Simulation summary

formula & symmetry & case & theory & average volume per atom [A^3/atom] & lab value \\
\hline
CdHgSe$_{2}$Te$_{2}$Zn$_{2}$ & Cmm2 & - & SevenNet-0+D3(BJ) (machine-learned potential) & 28.6 & - \\
MgSb2O6 & P42/mnm & +3% biaxial strain in the (001) plane & PBE & 12.2 & unstrained MgSb2O6 (P42/mnm): volume 10.97 Å³/atom (diffraction) \\
ScSn$_{2}$ & I4$_{1}$/amd & - & PBE & 23.9 & - \\
Cd$_{3}$HgSe$_{2}$Te$_{2}$ & Pmm2 & biaxially strained by -1% in the (001) plane & MACE-MPA-0 (machine-learned potential) & 33.4 & - \\
BRe$_{3}$ & Cmcm & - & r2SCAN & 12.3 & volume 12.21 Å³/atom (diffraction) \\
S & P3$_{1}$21 & - & SevenNet-l3i5 (machine-learned potential) & 31.6 & S (Fddd): volume 25.52 Å³/atom (diffraction) \\
Bi$_{2}$GeTe$_{4}$ & I$\bar{4}$m2 & - & AM05 & 32.7 & Bi2GeTe4 (R-3m): volume 29.61 Å³/atom (diffraction) \\
BiScO3 & R3c & - & PBEsol & 13.5 & BiScO3 (C2): volume 13.73 Å³/atom (diffraction) \\
H$_{6}$LaNd & R$\bar{3}$m & - & LDA & 9.6 & - \\
1T-PtSe$_{2}$ & P$\bar{3}$m1 & 2 GPa & rev-vdW-DF2 & 20.1 & PtSe2 (P-3m1) at ambient pressure: volume 20.18 Å³/atom (diffraction) \\
Ag & - & - & revPBE & 18.4 & volume 16.87 Å³/atom (diffraction) \\
WMoSeTe2S & P3m1 & +0.5% biaxial strain in the (0001) plane & rev-vdW-DF2 & 22.2 & - \\
Cu$_{2}$GaMnSe$_{4}$ & I$\bar{4}$ & - & MACE-MPA-0 (machine-learned potential) & 22.8 & - \\
AsIrPPb & P3m1 & - & PBEsol & 23.7 & - \\
MgCd3S4 & Amm2 & -1.5% uniaxial strain along [001] & LDA & 23.3 & - \\
Zr3TiO8 & I-42m & +2% biaxial strain in the (110) plane & rigid-ion Morse (force field) & 11.4 & - \\